We ran OFR2 on MgRh6Ni (space group C2/m) and found that its magnetization M is 0.14 μB per atom.
Measurements on unstrained Ba2ReNiO6 (Fm-3m) find a saturation moment per atom of 0.1 μB. When Ba2ReNiO6 (space group Fm-3m) (in the unit cell of Ba2UNiO6) is calculated with PBEsol+SOC, the magnetization M is 0.17 μB per atom.
In the lab, FeCo2Ge (Fm-3m) shows a saturation moment per atom of 1.42 μB (polycrystal, saturation magnetisation at 5 K). We ran PBEsol+SOC on Heusler FeCo2Ge (space group Fm-3m) and found that its magnetization M is 1.35 μB per atom.
We ran OFR2 on Mn6RuPd (space group Pm-3) (remark: not the ground state; doubtful) and found that its magnetization M is 2.64 μB per atom.
When Fe7Ni (space group Pmmm) (+1% isotropic strain within the (100) plane) is calculated with GGA-PBEsol, the magnetization M is 2.16 μB per atom.
When Fe2Co7Pt3 (space group Cm) (-3% biaxial strain in (001), no Poisson relaxation) is calculated with HSE06 hybrid DFT (remark: doubtful: the cells may be in different spin or electronic states, so their differences needn't come from the stated change), the magnetization M is 1.73 μB per atom.
We ran MS1 on YMnCuAs2 (space group I-4m2) (remark: not the ground state) and found that its magnetization M is 0.70 μB per atom.
When CrPt5 (space group Pm) (under uniaxial strain of +1.2% in the [010] direction) is calculated with HSE03, the magnetization M is 0.00 μB per atom.